crystal & symmetry & case & functional & remark & result & experiment \\
\hline
Al & R$\bar{3}$m & - & DFT-r2SCAN & - & V/N 23.3 Å3/atom & Al (Fm-3m): volume = 16.41 Å³/atom (diffraction) \\
BiSb$_3$Te$_6$ & - & two-dimensional (2D) nanosheet, strained +1.5% along both in-plane axes & LAK & - & electron affinity (EA) 4.18 eV & - \\
MnFe2Si & Fm-3m & - & DFT-PBE & not the ground state & V/N 10.9 Å3/atom & volume = 10.92 Å³/atom (diffraction) \\
MnZn & Pm-3m & - & PW91 & not the ground state; doubtful & density of states within about 0.4 eV of the Fermi energy 0.589 states/eV per atom & - \\
PtPd$_4$ & R$\bar{3}$m & uniaxially strained by -1% along [0001] & DFT-PBEsol & - & density of states within about 0.2 eV of the Fermi energy 1.986 states/eV per atom; energy difference ΔE with respect to the unstrained lattice 0.977 meV atom⁻¹; axial stress under uniaxial loading (tensile positive) -2.194 GPa & - \\
Li$_2$N$_2$S$_3$O$_3$ & C2 & uniaxially strained by -1% along [100] & DFT-r2SCAN & - & energy difference ΔE with respect to the unstrained lattice 0.197 meV atom⁻¹; axial stress under uniaxial loading (tensile positive) -0.417 GPa & - \\
MgGeAs2 & I-42d & on the lattice of MgSiAs2 & DFT-PBEsol & - & compression modulus 70 GPa & - \\
Zn6SeTe5 & P3m1 & - & DFT-PBEsol & - & hole eff. mass (directional harmonic avg.) 0.193 m_e & - \\
HfSiC2 & P3m1 & -1.5% biaxial strain in the (11-20) plane & DFT-PBE & without LO-TO splitting & maximum zone-center phonon frequency (no LO-TO splitting) 862 cm^-1 & - \\
Sc$_4$N$_3$F$_3$ & C2 & uniaxially strained by +2% along [100] & PET-MAD-S 1.6 (machine-learned potential) & - & V/N 12.9 Å3/atom & - \\
KHF$_2$ & I4/mcm & uniaxially strained by +1.5% along [100], zero transverse strain & DFT-r2SCAN & - & effective mass of electrons 0.57 m_e & - \\
NbWO$_4$ & Cmmm & biaxially strained by +2.4% in the (001) plane & DFT-PBE & - & density of states within about 0.2 eV of the Fermi energy 0.510 states/eV per atom; energy difference ΔE with respect to the unstrained lattice 21.19 meV atom⁻¹; mean in-plane stress σ$_∥$ (positive = tensile) 11.85 GPa & - \\